[r2SCAN meta-GGA] As4 Ba3 Li4 (No. 71), evaluated at temperature T = 600 K: frequency below which heat is carried in 100 nm grains (50%) = 44 cm-1, frequency below which heat is carried in 100 nm grains (90%) = 105 cm-1
[r2SCAN meta-GGA] Ba1 O9 Si3 Ti1 (No. 188): refractive indices for light polarised (across c) = 1.755, refractive indices for light polarised (along c) = 1.801 [observed: refractive index = 1.757 (at 589 nm, in the basal plane, visible-light mineral optics), refractive index = 1.804 (benitoite, single crystal, at 589 nm, along c)]